Calculated properties

PBEsol run on Br6 Cs1 Mn1 Sc1 (P312) finished: magnetic moment = 0.56 Bohr magnetons per atom
vdW-DF-C09 run on Ni2Pd4Co3In3 (P3m1) finished: magnetic moment = 0.43 Bohr magnetons per atom
rev-vdW-DF2 run on Pt1 S6 Ti1 V1 (Cm), -1% biaxial strain parallel to (010) finished: magnetic moment = 0.11 Bohr magnetons per atom
v2-sregTM run on Ag1 Cr4 Mn1 Se8 (F4̄3m) finished: magnetic moment = 1.14 Bohr magnetons per atom
PBEsol run on O6 Sc1 Ti1 Y2 (R3̄) finished: magnetic moment = 0.10 Bohr magnetons per atom
HSE06+D3(BJ) run on VPtSe3Te (Cm), +1% biaxial strain in the (100) plane finished: magnetic moment = 0.17 Bohr magnetons per atom
PBEsol run on As1 Te1 U1 (P4/nmm), +1.5% biaxial strain parallel to (001) finished: magnetic moment = 0.73 Bohr magnetons per atom; vs lab value: unstrained As1 Te1 U1 (I4/mmm): saturation moment per atom 0.43 μB (magnetization)
PBEsol run on Co4 Ga2 Ni1 Ru1 (R3̄m) finished: magnetic moment = 0.86 Bohr magnetons per atom
r2SCAN run on Co4 Ni3 Pd3 (P3m1), under uniaxial strain of +2% in the [112̄0] direction finished: magnetic moment = 1.10 Bohr magnetons per atom
LDA run on murdochite-type Mg₆MnO₈, uniaxial ε_[001] = +1%, ε_⊥ = 0 finished: magnetic moment = 0.20 Bohr magnetons per atom
LDA run on Bi1 Co1 O6 Sr2 (I4/m) finished: magnetic moment = 0.12 Bohr magnetons per atom
r2SCAN run on Co3 Sn2 Ti2 (R3m) finished: magnetic moment = 0.14 Bohr magnetons per atom
PBEsol run on NiZrGeAs (P4/nmm) finished: magnetic moment = 0.04 Bohr magnetons per atom
PBEsol run on Ni3 Si1 (Fm3̄m), lattice fixed to that of Mn₃Si finished: magnetic moment = 0.00 Bohr magnetons per atom
r2SCAN run on L21 Co₂MnGa, +3.6% biaxial strain parallel to (001) finished: magnetic moment = 1.10 Bohr magnetons per atom; vs lab value: unstrained Co2MnGa (Fm-3m): saturation moment per atom 1.02 μB
HISS run on Pt3 V1 (I4/mmm), lattice fixed to that of VAg₃ finished: magnetic moment = 0.34 Bohr magnetons per atom; vs lab value: unstrained Pt3 V1 (I4/mmm): saturation moment per atom 0.025 μB (4.2 K, high-field magnetization to 150 kOe)
PBEsol+SOC run on Mn1 Pd6 V1 (P4/mmm), at 10 GPa finished: magnetic moment = 0.59 Bohr magnetons per atom
r2SCAN+rVV10 run on Ge2 Mn1 Te4 (R3̄m), +1.5% biaxial strain parallel to (0001) finished: magnetic moment = 0.50 Bohr magnetons per atom
PBEsol run on Mn1 Rh2 Y1 (Pmmm) finished: magnetic moment = 0.00 Bohr magnetons per atom
PBEsol run on As1 Cu1 Eu1 (I4₁md) finished: magnetic moment = 2.33 Bohr magnetons per atom; vs lab value: As1 Cu1 Eu1 (hexagonal Ni2In-type, P63/mmc): saturation moment per atom 2.333 μB (single crystal, in a saturating field, 2 K, vibrating sample magnetometry)
vdW-DF2 run on γ′-Ni₃Al, under uniaxial strain of +0.8% in the [111] direction finished: magnetic moment = 0.17 Bohr magnetons per atom; vs lab value: unstrained Ni3Al (L12, Pm-3m): saturation moment per atom 0.0575 μB
vdW-DF2 run on Co2 Cu1 In2 (R3m), lattice fixed to that of Co₂Ag₂Cu finished: magnetic moment = 0.37 Bohr magnetons per atom
optB88-vdW run on Au4 Co1 Ru4 (I4/mmm), -3.6% (100) biaxial strain, out-of-plane dimension fixed finished: magnetic moment = 0.31 Bohr magnetons per atom
LDA run on Co3 Ir1 Ni2 Ru2 (Pmmm), +1.5% biaxial strain parallel to (001) finished: magnetic moment = 0.63 Bohr magnetons per atom
PBEsol run on Fe1 Hf3 Rh2 (P4/mmm) finished: magnetic moment = 0.04 Bohr magnetons per atom
r2SCAN run on Co1 Cu2 (I4/mmm) finished: magnetic moment = 0.58 Bohr magnetons per atom
LDA run on Ba6 Mo3 O14 (P3) finished: magnetic moment = 0.07 Bohr magnetons per atom
SCAN+rVV10 run on Ag1 Fe1 Ga2 Pt4 (P4/mmm) (remark: not the ground state) finished: magnetic moment = 0.47 Bohr magnetons per atom
PBEsol run on Fe1 Sb1 Sc1 (P6₃mc) finished: magnetic moment = 0.47 Bohr magnetons per atom
r2SCAN run on Fe6 Ga1 Tl1 (P4/mmm), +1.5% biaxial strain parallel to (001) finished: magnetic moment = 1.93 Bohr magnetons per atom
HSE06 run on Ag2 Cu1 F4 (Cmce), +0.5% biaxial strain parallel to (001) finished: magnetic moment = 0.14 Bohr magnetons per atom
r2SCAN-L run on Fe1 Mn1 Pd2 (I4/mmm), lattice fixed to that of TiFePd₂ finished: magnetic moment = 1.87 Bohr magnetons per atom